How well do first-principles methods describe CaNiGe (P4/nmm)?

Lattice constant a: calculated: DFT-r2SCAN 4.167 Å | lab: 4.193 Å (X-ray diffraction)
Lattice constant c: calculated: DFT-r2SCAN 6.595 Å | lab: 6.626 Å (X-ray diffraction)